delafossite AgInO2 in R-3m by HSE06 → cell length a 3.296 angstrom, cell parameter along the c axis 18.886 angstrom; vs experiment: a = 3.276, c = 18.875 Å (3-layer polytype, powder X-ray diffraction)
Heusler Ni₂VSn by vdW-DF-cx → V/N 13.4 A^3/atom; vs experiment: volume 13.74 Å³/atom (diffraction)
Ruddlesden-Popper distrontium titanate in I4/mmm, #139 by vdW-DF2 → cell length a 3.967 angstrom, cell parameter along the c axis 12.874 angstrom; vs experiment: a = 3.89, c = 12.7 Å (Ruddlesden-Popper)
Rb₄Ge(P₂S₆)₂ in C2/c, #15 by optB88-vdW → cell length a 12.176 angstrom, unit cell dimension b 7.990 angstrom, cell parameter along the c axis 23.677 angstrom, β 99.92 deg
klockmannite CuSe in P63/mmc by OFR2 → ΔH_f -0.14 eV per atom; vs experiment: formation enthalpy -39.6 kJ/mol (at 298 K, by calorimetry)
beta-Ag₈SnSe₆ by r²SCANh (remark: it relaxed far from the starting structure) → calculated direct gap E_g^dir 0.85 eV; vs experiment: optical gap 0.83 eV (β', 295 K, absorption edge)
α-quartz-type gallium(III) arsenate in P3₁21, #152 by HSE06+D3 → B_0 38 GPa
In₄(P₂S₆)₃ in P2₁/c, #14, geometry: r2SCAN-rVV10 by PBE0 → calculated energy gap 3.23 eV